Within rigid-ion Morse (force field), Si2GeO6 (C2, monoclinic) (biaxial ε_∥ = +3.6%, (001) plane) is found to have a volume of 15 Å³/atom.
ThRh2Si2 (I4/mmm, tetragonal) (biaxial ε_∥ = -1.2%, (100) plane) was studied in PBEsol, where its volume equals 17 Å³/atom.
Within PBEsol, PdHgO2 (P2_1/c, monoclinic) is found to have a volume of 14 Å³/atom.
cubic cadmium(II) fluoride (-3% [110] uniaxial strain) was studied in PBEsol, where its volume equals 13 Å³/atom. As measured, unstrained CdF2 (Fm-3m) has a volume of 13.03 Å³/atom (diffraction).
Within PBE+D3(BJ), TaAs2 (I4/mmm) is found to have a volume of 16 Å³/atom.
HfCu3O4 (P2/m, monoclinic) (under 1.5 GPa) was studied in r²SCAN, where its volume equals 12 Å³/atom.
Within LDA, TlAl2P3 (I-4m2) is found to have a volume of 22 Å³/atom.
Ba2ZrTiO6 (P4/mmm, tetragonal) was studied in SevenNet-0+D3(BJ) (machine-learned potential), where its volume equals 14 Å³/atom.
CdI2-type ferrous bromide (P-3m1, trigonal) (-0.5% [11-20] uniaxial strain) was studied in rev-vdW-DF2, where its volume equals 24 Å³/atom. In experiments on unstrained FeBr2 (P-3m1), the volume is 25.63 Å³/atom (293 K, diffraction).
Within MACE-MPA-0 (machine-learned potential), GeSb2Se4 (I-4m2, tetragonal) (under 0.5 GPa) is found to have a volume of 26 Å³/atom.
Within optB88-vdW, Cd5SSe2Te2 (R3m, rhombohedral) is found to have a volume of 32 Å³/atom.
Within GFN1-xTB (tight binding), SiSn (Imm2, orthorhombic) is found to have a volume of 27 Å³/atom.
CrNbC2 (P4/mmm) was studied in PBEsol, where its volume equals 10 Å³/atom.
Within rev-vdW-DF2, RhPtP2F2 (P3m1, trigonal) (under 1.5 GPa) is found to have a volume of 16 Å³/atom.
hexagonal close-packed niobium metal was studied in PBEsol, where its volume equals 18 Å³/atom. Experimentally, Nb (Im-3m) has a volume of 17.98 Å³/atom (diffraction).
Within SevenNet-l3i5 (machine-learned potential), body-centered cubic ruthenium metal is found to have a volume of 14 Å³/atom. As measured, Ru (P63/mmc) has a volume of 13.55 Å³/atom (diffraction).
K2TaNbO6 (Fm-3m, cubic) (under 2.5 GPa) was studied in LDA, where its volume equals 12 Å³/atom.
Within PBEsol, Mg3Zn5Te8 (Pmm2, orthorhombic) (Pmm2 chemical order, 58% hetero-pairs) is found to have a volume of 30 Å³/atom.
InAlPSb (P-4m2, tetragonal) (-3% [100] uniaxial strain) was studied in WC, where its volume equals 27 Å³/atom.
cuprite copper(I) oxide was studied in PBE, where its volume equals 13 Å³/atom. In experiments on it, the volume is 12.96 Å³/atom (diffraction).
indium tantalate (InTaO4) (P-4m2, tetragonal) was studied in PBE, where its volume equals 12 Å³/atom. In the lab, InTaO4 (P2/c) shows a volume of 11.98 Å³/atom (diffraction).
cubic perovskite cadmium titanium oxide (Pm-3m, cubic) was studied in SevenNet-0 (machine-learned potential), where its volume equals 12 Å³/atom. Experiment gives CdTiO3 (Pm-3m) a volume of 10.55 Å³/atom (diffraction).
Within vdW-DF2, HfTi7Si8 (Pmmm, orthorhombic) is found to have a volume of 16 Å³/atom.
Cu4In (P-6m2, hexagonal) was studied in PBEsol, where its volume equals 14 Å³/atom.
Within PBE, AgBiSbCl (R3m, rhombohedral) (under 1 GPa) is found to have a volume of 34 Å³/atom.
Ag4InBi (R3) was studied in PBEsol, where its volume equals 20 Å³/atom.
α-sodium azide (under 3 GPa) was studied in PET-OMat-S (machine-learned potential), where its volume equals 13 Å³/atom.
Co4NiSi10 (C2/m, monoclinic) was studied in PET-OMat-S (machine-learned potential), where its volume equals 13 Å³/atom.
Sc2Ti2O7 (C2/m) was studied in rigid-ion Morse (force field), where its volume equals 13 Å³/atom.
Within PBEsol+D3(BJ), MgAg2Cd (Fm-3m, cubic) is found to have a volume of 17 Å³/atom. In experiments on it, the volume is 18.29 Å³/atom (diffraction).
Hf5CN4 (R-3m) (-1.5% biaxial strain in the (0001) plane) was studied in LDA, where its volume equals 11 Å³/atom.
Ga3AlO6 (Cm) (-2% uniaxial strain along [001]) was studied in GFN1-xTB (tight binding), where its volume equals 11 Å³/atom.